Simulation summary

Task: estimate the DFT-r2SCAN result for the (0001) surface of Ge2Sb2S5 (P-3m1).
Answer: E_vac − E_VBM 6.07 eV

Q: What does HSE06+D3 give for Na2SnSe3 (P2_1/c)?
A: The theoretical smallest direct gap is 2.38 eV, the theoretical band gap including spin-orbit coupling is 2.30 eV, the D_calc is 4.36 g/cm^3 and the E_hull (compound itself excluded from the hull) is 43 meV per atom.
Experiment gives Na2SnSe3 (orthorhombic) a density of 3.86 g/cm³ (single crystal, calculated from X-ray cell).

Q: What does DFT-r2SCAN give for Zr15NbO32 (P1)?
A: The B_0 is 199 GPa.

Task: estimate the DFT-r2SCAN result for Mo2Ga2C (P6_3/mmc).
Answer: surface energy for the energetically favored orientation and termination 1.48 J/m2 and work function of the most stable termination of the lowest-energy surface 4.43 eV

Q: What does DFT-r2SCAN give for Tb2Zn2Ga3 (Cmcm)?
A: The B_0 is 85 GPa.

Task: estimate the DFT-r2SCAN result for the (112) surface of Er2FeGa8 (P4/mmm).
Answer: electron work function 4.01 eV

Q: What does G0W0 with the Bethe-Salpeter equation (from r2SCAN) give for Y2O2(O2) (C2/m) (remark: estimated for the indirect exciton, with the direct one at 4.84 eV)?
A: The theoretical optical energy gap from BSE on top of G0W0 is 4.67 eV.

Task: estimate the DFT-r2SCAN result for Sr3Co2O6 (R-3c).
Answer: heat of formation -2.29 eV/atom

Task: estimate the DFT-r2SCAN result for Zr12Si4CO32 (P1) (spin-unpolarized).
Answer: atomic volume 10.7 A^3/atom

Q: What does DFT-r2SCAN give for La2Bi4O9 (P2_1/c)?
A: The heat of formation is -2.05 eV/atom.

Q: What does DFT-r2SCAN give for PrCuGe (P-6m2) (remark: 4f moments left out)?
A: The net magnetization is 0.07 μB/atom.

Task: estimate the DFT-HSE06 result for BaY2CoO5 (Pnma).
Answer: largest local moment 2.52 μB, magnetic polarization J 0.00 T and energy of the lowest non-ferromagnetic order relative to the ferromagnetic state -6 meV per magnetic atom

Q: What does DFT-r2SCAN give for NaBaBO3 (C2/m)?
A: The atomic volume is 13.5 A^3/atom.
Experimentally, it has a volume of 13.51 Å³/atom (diffraction).

Q: What does the study of a defect (r2SCAN+rVV10, against HSE06's band edges) give for Te on I's site in SnI4 (P21/c)?
A: The defect formation energy for a midgap Fermi level, minimized over the allowed atomic chemical potentials is 1.18 eV.

Task: estimate the DFT-r2SCAN result for Zr2Ir3Si4 (Cmce).
Answer: D_calc 10.60 g/cm^3, E_hull (compound itself excluded from the hull) 14 meV per atom, cohesive energy per atom 6.70 eV/atom and DOS at E_F 0.28 per eV per atom

Q: What does r2SCAN+rVV10 give for the (120) surface of perovskite strontium tin oxide (Pnma)?
A: The surface energy γ is 1.74 J/m2.